## strontium tellurate (SrTeO₄) in I4₁/a, neutral H interstitial defect, 24 atoms/cell
DSH results
remark: doubtful
calculated widest gap near the Fermi level: 2.975 eV

## MgCrGaS₄ in Imma, substitutional As impurity at the S site (next to 1 Cr, 2 Ga and 1 Mg), substituted fraction x = 1/16
r²SCAN results
remark: doubtful: the moment doesn't fit the electron count, so bands are partly filled on this k-mesh
calculated widest gap near the Fermi level: 0.479 eV
calculated gap between filled and empty levels: 0.000 eV

## Ga₂Al₃N₅ in Imm2, substitutional Si impurity at the Ga site, substituted fraction x = 1/10
r²SCAN results
calculated widest gap near the Fermi level: 3.660 eV
calculated gap between filled and empty levels: 0.000 eV
observed: Al0.6Ga0.4N (alloy, wurtzite, P63mc): band gap = 4.72 eV (film, 295 K, optical transmission)

## LiNbO3-type magnesium metatitanate in R3c, substitutional Bi impurity at the Ti site, substituted fraction x = 1/8
optB88-vdW results
remark: doubtful
calculated widest gap near the Fermi level: 1.566 eV
observed: undoped MgTiO3 (R-3): band gap = 3.7 eV (298 K)

## copper zinc tin sulfide (Cu₂ZnSnS₄) in I4̄2m
evGW0@r2SCAN results
calculated widest gap near the Fermi level: 0.564 eV
calculated gap between filled and empty levels: 0.564 eV

## ScAgTe₂ in P4̄2₁m
GW (G0W0@PBEsol) results
calculated widest gap near the Fermi level: 1.133 eV
calculated gap between filled and empty levels: 1.133 eV

## KNa₂Cu₃P₂ in R3̄m
LAK results
calculated widest gap near the Fermi level: 0.903 eV
calculated gap between filled and empty levels: 0.903 eV

## In₃AlO₆ in P6̄m2, neutral Al on the In site (5-fold site), 30 atoms/cell
HSE results
calculated widest gap near the Fermi level: 2.882 eV
calculated gap between filled and empty levels: 2.882 eV

## europium(II) molybdate (EuMoO₄) in C2/c, substitutional S impurity at the O site, substituted fraction x = 1/16
HSE results
remark: doubtful: the cell isn't fully relaxed
calculated widest gap near the Fermi level: 1.199 eV
calculated gap between filled and empty levels: 1.199 eV
net spin moment of the cell: 28 μB
largest spin moment on one atom: 6.872 μB

## Mn₃ZnF₈ in C222, neutral F vacancy (site 1 of 3), 36 atoms/cell
r2SCAN+rVV10 results
remark: not the ground state; doubtful
calculated widest gap near the Fermi level: 1.140 eV

## modified spinel magnesium orthosilicate, substitutional B impurity at the Si site, substituted fraction x = 1/4
HSEsol results
calculated widest gap near the Fermi level: 4.294 eV
calculated gap between filled and empty levels: 1.780 eV
net spin moment of the cell: 1 μB
largest spin moment on one atom: 0.664 μB
observed: undoped Mg2SiO4 (forsterite, olivine, Pnma): band gap = 8.8 eV (approximate)

## RbP₂H₃O₆ in P1̄, substitutional Se impurity at the P site (site 2 of 2), substituted fraction x = 1/4
HSE results
calculated widest gap near the Fermi level: 2.900 eV
calculated gap between filled and empty levels: 2.900 eV
net spin moment of the cell: 1 μB
largest spin moment on one atom: 0.233 μB

## Ge₂STe in Cc
HSE results
calculated widest gap near the Fermi level: 0.669 eV
calculated gap between filled and empty levels: 0.669 eV

## Ge₆S₃Se₂Te in Cm
HSE results
calculated widest gap near the Fermi level: 0.614 eV
calculated gap between filled and empty levels: 0.614 eV

## In₂Al₅P₄Sb₃ in Cm
HSE results
calculated widest gap near the Fermi level: 1.048 eV
calculated gap between filled and empty levels: 1.048 eV

## CdZn3S2Se2 in R3m, Bi substituting for Zn (next to 4 S), 1 in 12
GGA-PBEsol results
remark: doubtful: the moment doesn't fit the electron count, so bands are partly filled on this k-mesh
calculated widest gap near the Fermi level: 1.014 eV
calculated gap between filled and empty levels: 0.000 eV

## YSc₄Al₃N₈ in R3m, substitutional As impurity at the N site (site 7 of 8), As doping level: 3.12%
HSE results
calculated widest gap near the Fermi level: 0.874 eV
calculated gap between filled and empty levels: 0.874 eV

## NbSeI₃ in C2/c, substitutional Sb impurity at the Se site, substituted fraction x = 1/8
DD-r2SCANH results
calculated widest gap near the Fermi level: 1.167 eV
calculated gap between filled and empty levels: 1.167 eV
net spin moment of the cell: 1 μB
largest spin moment on one atom: 0.305 μB

## zirconium trisulfide (ZrS₃) in P2₁/m, substitutional In impurity at the Zr site, substituted fraction x = 1/8
HSE06+D3(BJ) results
calculated widest gap near the Fermi level: 0.844 eV
calculated gap between filled and empty levels: 0.519 eV
net spin moment of the cell: 1 μB
largest spin moment on one atom: 0.147 μB
observed: undoped ZrS3 (monoclinic, P21/m): optical gap = 2.17 eV (single crystal, optical transmission)

## chalcopyrite silver gallium telluride, substitutional Ge impurity at the Ga site, substituted fraction x = 1/8
HSE results
calculated widest gap near the Fermi level: 0.533 eV
calculated gap between filled and empty levels: 0.000 eV
observed: undoped AgGaTe2 (chalcopyrite, I-42d): band gap = 1.35 eV

## MgCd₂S₂Te in P3m1
r²SCAN results
calculated widest gap near the Fermi level: 0.618 eV
calculated gap between filled and empty levels: 0.618 eV

## Sn3GeO5 in P21
vdW-DF2 results
calculated widest gap near the Fermi level: 2.019 eV
calculated gap between filled and empty levels: 2.019 eV

## K2NiF4-type Ca2SiO4 in I4/mmm, Sc substituting for Ca, 1 in 18
r2SCAN0 results
calculated widest gap near the Fermi level: 4.558 eV
calculated gap between filled and empty levels: 2.551 eV
net spin moment of the cell: 1 μB
largest spin moment on one atom: 0.611 μB

## Mg₃Zn₄O₇ in C2, substitutional N impurity at the O site (site 3 of 4), substituted fraction x = 1/14
DD-r2SCANH results
remark: doubtful
calculated widest gap near the Fermi level: 3.604 eV